Calculated properties

- Tl2H4AsPO8 (C2): PBEsol m_e* 2.14 m0
- Ba2 Gd1 Nb1 O6 (Fm-3m, #225): PBEsol theoretical bandgap energy 2.71 eV
- Mg1 S5 Sr4 (I4/mmm, #139): r2SCAN D_calc 3.426 g cm⁻³, mean nearest-neighbor separation 2.832 Å, lattice parameter along the a axis 4.209 Å, length of lattice vector c 29.27 Å, average distance from the Mg site to its 6 nearest neighbors 2.875 Å
- S1 Sb4 Sc5 (Immm, #71): MS-B86bl mean density of states in a window of roughly ±0.2 eV centred on E_F 0.259 states/eV per atom
- Mn1 Ni5 Rh1 Ta1 (Pmmm, #47), ε_[010] = -1.6%, uniaxial: MS1 volume per atom 11.9 A^3/atom
- C14H12O8S4 (P-1, #2), ε_biax = -2% in the (001) plane: r²SCAN+D3(BJ) volume per atom 10.8 A^3/atom [experiment: unstrained C14H12O8S4 (P-1): volume 11.43 Å³/atom (100 K, diffraction)]
- RuAu7 (I4/mmm): r2SCAN total magnetic moment per atom 0.00 μB per atom
- S1 Ta1 Te3 Zr1 (P3m1, #156), +3% biaxial strain parallel to (0001), zero out-of-plane strain: SCAN+rVV10 mean density of states in a window of roughly ±0.2 eV centred on E_F 0.629 states/eV per atom, strain energy 13.61 meV/atom, avg. in-plane stress (+ = tension) 2.812 GPa
- V2GaS4 (I41/amd), +2% uniaxial strain along [110]: EV93 mean density of states in a window of roughly ±0.4 eV centred on E_F 0.613 states/eV per atom, highest spin magnetic moment among all atomic sites 2.010 μB
- Co2 Mn1 Ni5 (Cmmm, #65): MEAM (force field) (remark: without LO-TO splitting) highest-frequency Γ mode without LO–TO splitting 308 1/cm
- Ga2 Pd1 Pt3 Y2 (P3m1, #156): PET-OMAD-S (machine-learned potential) volume per atom 18.3 A^3/atom
- Mo1 S1 Se3 W1 (P21/m, #11), under 1 GPa: HSE06@PBE theoretical bandgap energy 1.25 eV
- Br1 Ca2 Co1 O3 (P4/nmm, #129): r²SCAN+D3(BJ) D_calc 4.375 g cm⁻³, mean nearest-neighbor separation 2.137 Å, lattice parameter along the a axis 3.717 Å, length of lattice vector c 14.67 Å, average distance from the Co site to its 5 nearest neighbors 1.865 Å
- Al1 B1 N2 (R3m, #160): PBEsol theoretical E_g^dir 3.815 eV
- Cd3 Mg1 S2 Se2 (Fmm2, #42): revPBE0 theoretical E_g^dir 2.966 eV
- Ba5 Ga5 Sn1 (P-6m2, #187), ε_biax = +2.4% in the (0001) plane: PBEsol mean density of states in a window of roughly ±0.4 eV centred on E_F 0.421 states/eV per atom, strain energy 6.073 meV/atom, avg. in-plane stress (+ = tension) 1.472 GPa